{"compound": "monoclinic SrW₂O₆", "space_group": "C2/m, no. 12", "method": "HSE06 hybrid DFT", "static k value": 12.6}
{"compound": "tetragonal Ba₂HfO₄", "space_group": "I4/mmm, no. 139", "method": "PBE0", "static k value": 30.6}
{"compound": "tetragonal Mg₄MnSe₅", "space_group": "I4̄, no. 82", "method": "r2SCAN+rVV10, with HSE06's ε∞", "static k value": 6.8}
{"compound": "orthorhombic La₃FeO₆", "space_group": "Cmc2₁, no. 36", "method": "r2SCAN, with HSE06's ε∞", "static k value": 17.3}
{"compound": "MgGeP2", "space_group": "I-42d", "method": "r2SCANh", "static k value": 10.1}
{"compound": "cubic Lu₂O₃", "space_group": "Ia3̄, no. 206", "method": "r2SCANh", "static k value": 12.1, "observed": "static permittivity = 12.9 (293 K, at 0.5 to 1.5 MHz)"}
{"compound": "rhombohedral BaAl₂Sb₂O₇", "space_group": "R32, no. 155", "method": "HSE06 hybrid DFT", "static k value": 8.2}
{"compound": "tetragonal BaLa₂ZnO₅", "space_group": "I4/mcm, no. 140", "method": "r2SCAN meta-GGA", "static k value": 31.0, "observed": "static permittivity = 20.3 (ceramic, microwave frequency)"}
{"compound": "tetragonal Zn₂TiO₄", "method": "r2SCANh", "static k value": 20.9, "observed": "Zn2TiO4 (alloy, Fd-3m): static permittivity = 20 (dielectric resonator)"}
{"compound": "tetragonal Zn₂SnSe₄", "space_group": "I4̄2m, no. 121", "method": "r2SCAN meta-GGA", "static k value": 9.9}
{"compound": "orthorhombic BiScS₃", "space_group": "Pnma, no. 62", "method": "r2SCAN meta-GGA", "static k value": 26.4}
{"compound": "orthorhombic Mg₂CdS₃", "space_group": "Fdd2, no. 43", "method": "r2SCAN+rVV10", "static k value": 7.0}
{"compound": "wurtz-stannite Li₂CdSnS₄", "method": "r2SCAN meta-GGA", "static k value": 7.5}
{"compound": "zinc blende BeO", "method": "r2SCAN meta-GGA", "static k value": 6.9, "observed": "BeO (P63mc): static permittivity = 6.7 (at 1 GHz)"}
{"compound": "Ba4Nb2WO12", "space_group": "R3m", "method": "r2SCANh", "static k value": 140.8}
{"compound": "tetragonal Mg₃ZnTe₄", "space_group": "I4̄2m, no. 121", "method": "r2SCAN meta-GGA", "static k value": 8.0}